DFT results

Compound & Space group & Method & Remark & Result & observed \\
\hline
Br2Cl2Te15 & C2, #5 & DFT-HSE06 & - & calculated least direct gap 1.04 eV & - \\
O3U & P63/mmc, #194 & r²SCAN+rVV10 & - & formation energy -2.69 eV/atom & O3U (orthorhombic): formation enthalpy -1223.8 kJ/mol (298 K) \\
Be2F2O4S & I-42m, #121 & DFT-r2SCAN & - & formation energy -2.47 eV/atom & - \\
Ag3CsPr2Te5 & Cmcm, #63 & r²SCAN+rVV10 & 4f moments left out & magnetic moment 0.00 μB/atom & - \\
AgBi2La & P4/nmm, #129 & r²SCAN+rVV10 & - & density 9.83 g/cm³; cohesive energy 3.82 eV/atom; states at Fermi level 0.317 per eV per atom & - \\
Mo2Rb5S10Sc3 & C2/m, #12 & r²SCAN+rVV10 & - & largest atomic moment 1.73 μB; magnetisation 0.00 T & - \\
CuF6NaNi & Pc, #7 & r²SCAN+U & - & largest atomic moment 1.62 μB; magnetisation 0.00 T; lead of parallel spins over the best other order -176 meV per magnetic atom & - \\
α-MoNa2O4 & - & PBEsol, harmonic & - & lowest optical phonon at Γ (negative if imaginary) by PBEsol 113 cm⁻¹; highest phonon at Γ without the LO shift by PBEsol 896 cm⁻¹; lowest phonon among the waves that double the cell (negative if imaginary) by PBEsol 72 cm⁻¹; most imaginary phonon (negative, or 0 if there is none) by PBEsol 0 cm⁻¹; top of the phonon spectrum by PBEsol 904 cm⁻¹; mean phonon frequency by PBEsol 337 cm⁻¹ & highest zone-centre phonon 888 cm⁻¹ (cubic spinel, powder, 300 K, Raman spectroscopy) \\
Mn4S5Zn & P3m1, #156 & r²SCAN+rVV10 & - & density 3.57 g/cm³; energy above competing phases 9 meV/atom; cohesive energy 4.16 eV/atom & - \\
AlFeGa & I4mm, #107 & DFT-r2SCAN & - & volume 12.9 Å³/atom & - \\
Hg3S4Tl2 & C2/c, #15 & DFT-PBEsol & - & magnetic moment 0.00 μB/atom & - \\
Be2CrN4Zn & I-4, #82 & r²SCAN+rVV10 & - & density 4.39 g/cm³; energy above competing phases 123 meV/atom; cohesive energy 4.72 eV/atom & - \\
YbC6 & P63/mmc & DFT-r2SCAN & - & volume 10.2 Å³/atom & - \\
EuTl3 & C2/m & DFT-r2SCAN & - & largest atomic moment 6.96 μB; magnetisation 0.00 T; size of the spin polarisation at Fermi level 0.0 %; lead of parallel spins over the best other order -14 meV per magnetic atom & - \\
Pt2Al3 & P-3m1 & DFT-r2SCAN & - & density 9.82 g/cm³; cohesive energy 5.51 eV/atom; states at Fermi level 0.166 per eV per atom & Pt2Al3 (phase not stated): density 9.862 g/cm³ (phase stable below 1794 K, X-ray) \\
MoIrPt & Pnma & DFT-r2SCAN & - & formation energy -0.31 eV/atom & - \\